ordered Ge0.3125Si0.6875 (Pm), under biaxial strain of -1% in the (001) plane by DFT (PBE) => electron effective mass m* 0.27 m_0
CoRu (P3m1) by SevenNet-l3i5 (machine-learned potential) => E_f 0.11 eV/atom
rhombohedral Sb (R-3m), under biaxial strain of +1.2% in the (0001) plane by DFT (PBE) (remark: doubtful) => N(E) within ~0.2 eV of EF 0.059 states/eV per atom
Ni2PdRuSi4 (Pm), under uniaxial strain of +0.75% in the [010] direction by DFT (PBEsol) => a-axis length 5.503 angstrom, unit-cell edge length b 3.096 angstrom, c 6.071 angstrom, D_calc 7.018 g/cc, nearest-neighbor distance averaged over all atoms 2.333 angstrom, shortest Ni nearest-neighbour distance 2.320 angstrom
CuS (P6_3mc), 12 GPa by DFT (PBEsol) => N(E) within ~0.2 eV of EF 0.620 states/eV per atom
Cr6CaSr2O12 (P-6) by PBE+U => E_f -2.54 eV/atom
ordered Sn0.5Ge0.5 (P6_3mc), +2.4% strain along [0001], no Poisson relaxation by GFN1-xTB (tight binding) (remark: without LO-TO splitting) => highest phonon wavenumber at q = 0 (without LO–TO splitting) 228 1/cm
PtCoGeSi (Pm), same cell size and shape as PdPtGeSi by DFT (PBE) => nearest-neighbor distance averaged over all atoms 2.413 angstrom, Co-site bond length averaged over the 10 nearest neighbours 2.677 angstrom
B2 CuPd (Pm-3m), 6 GPa by r2SCAN meta-GGA (remark: doubtful) => N(E) within ~0.2 eV of EF 0.563 states/eV per atom
Sn2VMn3O8 (C2/m) by PBE+U => calculated lowest unoccupied minus highest occupied band energy on the Brillouin-zone sampling grid (can exceed the band gap, 0 if smaller than 0.1 eV) 0.00 eV
ZrHfBa2O6 (P4/mmm), under biaxial strain of -2.4% in the (110) plane by HSE06@PBE => calculated lowest direct bandgap 5.203 eV
NaBr (P6_3/mmc), initially P-62m by revPBE => shear modulus (VRH average) 8.67 GPa, aggregate Young's modulus Y (VRH) 22.14 GPa, energy relative to the CsCl-type phase -91.03 meV per atom, isotropic Poisson ratio (VRH) 0.278, polycrystalline longitudinal sound velocity 3.154 km s⁻¹, transverse sound velocity vt of the polycrystalline aggregate 1.750 km s⁻¹; vs lab value: NaBr (Fm-3m): shear modulus 11.6 GPa, Young's modulus 30 GPa (polycrystal, 298 K), Poisson's ratio 0.27 (single crystal, 300 K, isotropic average of handbook single-crystal elastic constants); NaBr (rock salt, Fm-3m): longitudinal speed of sound 3.357 km/s (298 K, Hill average of single-crystal elastic constants, ultrasonic pulse), transverse speed of sound 1.928 km/s (298 K, Hill average of single-crystal elastic constants, ultrasonic pulse)
ScInGa2O6 (R3), -1.5% biaxial strain in the (0001) plane by PET-MAD-S 1.6 (machine-learned potential) => mean atomic volume 10.6 Å³ per atom
Rb3ZnCl5 (I4/mcm) by DFT-LDA => calculated lowest direct bandgap 4.188 eV
MnBiO3 (R3c) by DFT (PBEsol) => D_calc 8.637 g/cc, nearest-neighbor distance averaged over all atoms 2.048 angstrom, a-axis length 5.525 angstrom, c 13.61 angstrom, Mn-site bond length averaged over the 6 nearest neighbours 1.998 angstrom; vs lab value: MnBiO3 (perovskite): density 8.43 g/cm³ (from unit-cell volume)
InSc3N4 (Pmm2) by DFT (PBEsol) => D_calc 4.682 g/cc, nearest-neighbor distance averaged over all atoms 2.131 angstrom, a-axis length 3.712 angstrom, unit-cell edge length b 4.529 angstrom, c 6.450 angstrom, Sc-site bond length averaged over the 4 nearest neighbours 2.165 angstrom
LiAgO (R3m) by MACE-MPA-0 (machine-learned potential) => compression modulus 63 GPa
Ga3InP3Sb (Pmm2), under uniaxial strain of -1.2% in the [100] direction by PBEsol+D3(BJ) (remark: doubtful) => N(E) within ~0.2 eV of EF 0.032 states/eV per atom
wurtzite AlN (P6_3mc), biaxially strained by +1.5% in the (0001) plane, cell otherwise fixed by LAK => strain energy 7.691 meV per atom, average in-plane stress (σxx + σyy)/2 (tensile > 0) 7.723 GPa
SnPb2ZnO5 (P3m1), under biaxial strain of +1.6% in the (0001) plane by rev-vdW-DF2 => a-axis length 3.405 angstrom, c 14.52 angstrom, D_calc 7.731 g/cc, nearest-neighbor distance averaged over all atoms 2.174 angstrom, shortest Sn nearest-neighbour distance 2.150 angstrom, largest Sn–ligand distance in the first coordination shell 2.214 angstrom
CdGeP2 (R3m) by DFT (PBEsol) => D_calc 4.508 g/cc, nearest-neighbor distance averaged over all atoms 2.366 angstrom, a-axis length 4.008 angstrom, c 19.62 angstrom, Ge-site bond length averaged over the 4 nearest neighbours 2.429 angstrom; vs lab value: CdGeP2 (chalcopyrite, I-42d): density 4.48 g/cm³
Li4CTe6O (P-62m) by MACE-MPA-0 (machine-learned potential) => wavenumber of the lowest-lying optical phonon at the Brillouin zone centre (negative if imaginary) -124.0 1/cm
V3TiO8 (Cm), under biaxial strain of -2.4% in the (001) plane by rSCAN => magnetic moment 0.25 μB per atom
BaSrCa2Ti4O12 (I4/mmm), +1% biaxial strain in the (001) plane by r2SCAN meta-GGA => calculated energy band gap 2.21 eV
SiO2 (Pna2_1), +3% strain along [001], no Poisson relaxation by MACE-MPA-0 (machine-learned potential) => strain energy 2.946 meV per atom, uniaxial normal stress (compression negative) 2.001 GPa
Zr4Hf3N7 (C2/m) by PET-OMat-S (machine-learned potential) (remark: without LO-TO splitting) => highest phonon wavenumber at q = 0 (without LO–TO splitting) 507 1/cm
In2GaAs2Sb (Imm2) by DFT (PBE) => mean atomic volume 29.8 Å³ per atom
ordered Ge0.25Si0.75 (Pmn2_1) by DFT (PBEsol) => mean atomic volume 20.6 Å³ per atom
NbFeBa2O6 (P4/mmm), ferromagnetic (001) planes stacked antiferromagnetically by DFT (PBE) => a-axis length 4.029 angstrom, c 8.434 angstrom, D_calc 6.299 g/cc, nearest-neighbor distance averaged over all atoms 2.158 angstrom
Al5In3P2N2Sb4 (Cm) by DFT (PBE) => mean atomic volume 23.8 Å³ per atom
GaInAg7Au (Pm), same cell size and shape as AuAg7InSn by DFT (PBEsol) => N(E) within ~0.2 eV of EF 0.316 states/eV per atom
Zn2Hg3Se2Te3 (R3m) by DFT (PBE) => E_f -0.30 eV/atom